formula  symmetry  case  functional  remark  result  experiment
BaSrHf2O6  P4/mmm, No. 123  +3% biaxial strain in the (110) plane  PET-OMAD-S (machine-learned potential)  -  strain energy E_s 23.68 meV atom⁻¹; direction-averaged in-plane stress σ_ip (positive for tension) 8.610 GPa  -
GaIn3Sb4  Amm2  +2.4% uniaxial strain along [010]  SevenNet-l3i5 (machine-learned potential)  -  strain energy E_s 2.218 meV atom⁻¹; uniaxial stress σ (positive in tension) 0.847 GPa  -
MgFe2O4  I41/amd, No. 141  -1.6% uniaxial strain along [100]  DFT (PBEsol)  -  net spin moment 0.01 μB per atom  unstrained MgFe2O4 (spinel, Fd-3m): saturation moment per atom 0.157 μB (extrapolated to 0 K)
CsCl-type LiPd  Pm-3m  -  SevenNet-l3i5 (machine-learned potential)  -  G_Hill 19.69 GPa; Young's modulus (Voigt–Reuss–Hill average) 53.32 GPa; elastic stiffness constant C11 66.57 GPa; elastic stiffness constant C12 58.04 GPa; elastic stiffness constant C44 47.14 GPa; VRH Poisson's ratio 0.354  -
α-quartz GeO2  P3221, No. 154  -  SevenNet-0 (machine-learned potential)  -  average volume per atom 14.3 Å3/atom  volume 13.53 Å³/atom (diffraction)
La2Sc2GeSi  I4mm, No. 107  -  PET-OMAD-S (machine-learned potential)  -  formation energy -0.66 eV atom⁻¹  -
MnS  P63/mmc, No. 194  at 10 GPa  DFT (PBE)  -  a-axis lattice constant 3.251 Å; c 5.639 Å; ρ 5.599 g/cm3; average distance from each atom to its closest neighbor 2.347 Å; minimum distance from S to its nearest neighbors 2.347 Å; longest S–neighbour distance in the first coordination sphere 2.347 Å  MnS (Fm-3m) at ambient pressure: density 4 g/cm³ (green form)
PbCdSe2  R-3m, No. 166  -1.5% biaxial strain in the (0001) plane  DFT (r2SCAN)  -  out-of-plane strain ε_⊥ for the (0001) orientation 1.474 %  -
Ba2SnTiO6  P4mm, No. 99  +4.5% shear strain between [001] and [100]  DFT (r2SCAN)  doubtful  hole conductivity effective mass (directional harmonic mean) 1.168 m_0  -
Zr2Nb2WC5  R-3m, No. 166  -  DFT (PBEsol)  -  average volume per atom 11.5 Å3/atom  -
WP2  P63/mmc, No. 194  -  SCAN  -  average volume per atom 16.4 Å3/atom  WP2 (Cmc21): volume 14.64 Å³/atom (diffraction)
Pb4SnSe5  I4/mmm  +0.75% shear strain between [100] and [001]  DFT (LDA)  -  strain energy E_s 0.084 meV atom⁻¹; σ_shear 0.131 GPa  -
Cd2AsI  R3m, No. 160  -  optB88-vdW  -  incompressibility 29 GPa  -
ilmenite-type MnNiO3  R-3  -  hybrid DFT (HSE06)  -  calculated energy gap 3.06 eV  MnNiO3 (rhombohedral, R-3): band gap 2.2 eV (nanostructure, UV-visible absorption)
thortveitite-type In2Ge2O7  -  at 6 GPa  DFT (PBEsol)  -  calculated E_g (direct) 2.295 eV  In2Ge2O7 (C2/m) at ambient pressure: band gap 4.43 eV
NaNO2  Imm2  +1.6% uniaxial strain along [001]  BLYP+D3(BJ)  -  calculated energy gap 2.31 eV  unstrained NaNO2 (Imm2): optical gap 3.14 eV (single crystal, 298 K, approximate, optical absorption edge)
BaSrZrHfO6  F-43m, No. 216  -  DFT (PBE)  -  CBM effective mass 0.49 m_0  -
K2MgHfO4  C2/m  -2% uniaxial strain along [001]  DFT (PBEsol)  -  CBM effective mass 0.73 m_0  -
ordered NiGe0.5Si0.5  Pmn21, No. 31  -  revPBE  -  average DOS within approximately ±0.2 eV of the Fermi level 0.279 states/eV per atom  -
K2PO3F  Pnma  -1.2% uniaxial strain along [100]  PET-OMat-S (machine-learned potential)  -  average volume per atom 17.1 Å3/atom  unstrained K2PO3F (Pnma): volume 16.29 Å³/atom (diffraction)
ordered FeSe0.5Te0.5  P-6m2, No. 187  +1.5% uniaxial strain along [1-100]  DFT (PBEsol)  -  average DOS within approximately ±0.2 eV of the Fermi level 0.991 states/eV per atom; near-E_F spin polarization -26.69 %; highest spin magnetic moment among all atomic sites 1.713 μ_B; strain energy E_s 1.148 meV atom⁻¹; uniaxial stress σ (positive in tension) 1.607 GPa  -
ordered InP0.8As0.2  R3m, No. 160  -  SevenNet-l3i5+D3(BJ) (machine-learned potential)  -  min. optical phonon freq. at Γ (imag. as negative) 40.65 1/cm  -
TaC  P3m1, No. 156  -  DFT (PBEsol)  -  average volume per atom 13.7 Å3/atom  TaC (Fm-3m): volume 11.04 Å³/atom (diffraction)
BP  P63/mmc, No. 194  -  PBE+D2  -  E − E_ZB 469.1 meV atom⁻¹  -
Zn6S3Se2Te  P3m1  -  DFT (PBEsol)  doubtful: the gap is so narrow that the bands may be crossed or inverted  calculated energy gap 0.07 eV  -
Rb2Na2Se3S3  Cm, No. 8  -  SCAN  -  calculated energy gap 0.54 eV  -
InAlO3  R32, No. 155  +1.5% uniaxial strain along [0001]  DFT (r2SCAN)  -  CBM effective mass 0.29 m_0  -
In3Se2S  Cm, No. 8  -  PBE+D4  -  CBM effective mass 0.08 m_0  -
WMoS2Se2  P-6m2, No. 187  -  GFN1-xTB (tight binding)  doubtful: it relaxed to a cell whose proportions differ from the given one's by over 8%  calculated E_g (direct) 0.521 eV  WMoS2Se2 (alloy, P63/mmc): optical gap 1.74 eV (nanostructure, UV-Vis absorbance)
HfSn2  P6222, No. 180  -1.2% biaxial strain in the (0001) plane  DFT (PBE)  -  average DOS within approximately ±0.2 eV of the Fermi level 0.408 states/eV per atom; direction-averaged in-plane stress σ_ip (positive for tension) -2.660 GPa  -
ZrSnS4  P-3m1, No. 164  -  hybrid DFT (HSE06)  -  calculated E_g (direct) 2.371 eV  -
SrSi6N8  Imm2, No. 44  +4.5% shear strain between [001] and [100]  DFT (PBEsol)  -  hole conductivity effective mass (directional harmonic mean) 1.416 m_0; strain energy E_s 8.717 meV atom⁻¹; σ_shear 5.264 GPa  -